Computed values

Zr4N3 (I4/mmm), (100)-oriented surface, 9.1-Å-thick slab; r²SCAN+D3(BJ); calculated band gap: 0.00 eV
α-cristobalite silica (P41212), (001)-oriented surface, 8.8-Å-thick slab; HSE06; ionisation energy: 9.28 eV; vs expt.: SiO2 (amorphous): ionisation energy = 9.4 eV
Mn3IrSi (P213); r2SCAN; N(E) within ~0.4 eV of E_F: 0.470 states/eV per atom; electron spin polarization in an energy window around E_F: -19.97 %; maximum local spin moment: 3.929 μ_B; vs expt.: ordered moment = 2.97 μB (for Mn, by neutron diffraction, on a powder)
Pt5PdGe2Si (Cm), neutral antisite Pt on the Ge sublattice (PtGe), cell size N_atoms = 27; r2SCAN; N(E) within ~0.4 eV of E_F: 0.382 states/eV per atom
G-phase Ti6Ni7Al16; SevenNet-l3i5 (machine-learned potential); formation energy from the elements: -0.60 eV per atom
PdPt7Zn3 (Cm); r2SCAN; average nearest-neighbor distance around Pd (CN = 12): 2.754 Å; average nearest-neighbor distance around Pt (CN = 12): 2.761 Å
D022 VAl3 (I4/mmm), Au substituting for Al (site 2 of 2), 1 in 27; r2SCAN; N(E) within ~0.4 eV of E_F: 0.351 states/eV per atom
MgCdS2 (P-4m2), (100) surface, 6.1 Å film; HISS; ionisation energy: 6.88 eV